DFT results

Au2Al(001) surface [No. 141], 5.7 Å thick by r2SCAN (remark: doubtful) => γ_surf 0.71 J/m2
AgNCO [No. 63], Li on the Ag site, site fraction 1/8 by r²SCAN+rVV10 => cell parameter a 3.735 angstrom, b-axis lattice constant 10.50 angstrom, c-axis lattice parameter 5.818 angstrom, average nearest-neighbor distance at the 2-coordinate dopant site 2.071 angstrom, relative change in volume per atom -0.376 %
alpha-GaBr2(001) surface, 5.0 Å thick by PBEsol => γ_surf 0.03 J/m2
PtBi2Se [No. 166] by PBEsol => bulk elastic modulus 82 GPa
SrBe2P2(100) surface [No. 139], 9.1 Å thick by r2SCAN => calculated energy gap 0.39 eV
Cs6K4AgAuBi4 [No. 12] by HSE06 => calculated energy gap 1.00 eV
Hf8Si [I4/mmm] by HSE06 => electronic DOS in a window of about ±0.2 eV centered on the Fermi energy 0.739 states/eV per atom
InGeO3(10-10) surface [No. 162], 4.6 Å thick by LDA => CBM depth below vacuum 4.64 eV
Ag2CuSn [Pmmn] by PET-OMat-S (machine-learned potential) (remark: without LO-TO splitting) => top zone-centre optical mode 155 cm-1
LaSF(11-20) surface [No. 187], 16.4 Å thick by HSE06 => calculated lowest direct band-gap energy E_dir 2.730 eV [lab value: bulk LaSF (P4/nmm): band gap = 2.71 eV (powder, diffuse reflectance)]
Sc3InGaN5 [No. 44] by r²SCAN+rVV10 => CBM effective mass 0.36 m₀
IrRh [No. 166] by vdW-DF => electronic DOS in a window of about ±0.4 eV centered on the Fermi energy 1.188 states/eV per atom